DFT results

Compound & Space group & Case & observed & Method & Result \\
\hline
Cu2 Ge1 Mg1 Se4 & I-42m & uniaxial strain ε = +3% along [001] & - & DFT (r2SCAN) & calculated electronic band gap 0.38 eV \\
Cs2 Ni4 S1 Se3 & Amm2 & - & - & DFT (PBEsol) & calculated electronic band gap 0.00 eV \\
Ba1 Cs1 F3 & R3c & - & - & GW (G₀W₀@PBEsol) & calculated minimum direct band gap 8.626 eV \\
Li1 Lu2 O6 Ta1 & P2_1/c & - & - & DFT (r2SCAN) & formation energy per atom -3.39 eV/atom \\
V4NiGa & Cmmm & - & - & DFT (PBEsol) & lowest zone-center optical phonon frequency (negative if imaginary) 17.50 cm⁻¹ \\
zinc diphosphide (ZnP2) & Pna2_1 & - & ZnP2 (P41212): thermal conductivity = 14 W/(m K) (single crystal, 300 K), refractive index = 3.115 (single crystal, at 632.8 nm, along c, 293 K) & DFT (PBEsol) & lowest zone-center optical phonon frequency (negative if imaginary) 83.91 cm⁻¹; mean high-frequency relative permittivity 10.21; κl,avg (300 K) 20.88 W/mK; isotropic average of the lattice thermal conductivity tensor at 300 K in the absence of isotopic disorder 21.57 W/mK; directionally averaged long-wavelength refractive index 3.196 \\
Ag1 Cd1 Na1 O4 Pb1 & I-4 & - & - & hybrid DFT (HSE06) & V/N 16.9 A^3/atom \\
Sc2In2YN5 & C2/m & - & - & DFT (PBEsol) & bulk modulus B 185 GPa \\